Computed values

Formula, Symmetry, System, Functional, Calculated band-gap energy [eV], experiment
orthorhombic Cd2BeSSe2, Imm2, "(010) surface plane, thickness t = 12.3 Å", SCAN, 1.72, -
ReO3-type WO3, -, -, PBEsol, 0.51, "WO3 (phase not stated): band gap 2.7 eV (indirect, approximate)"
trigonal InGaAsSb, P3m1, "(11-20) surface plane, thickness t = 6.5 Å", PBEsol, 0.67, -
MgO, -, -, HSEsol, 6.09, band gap 7.8 eV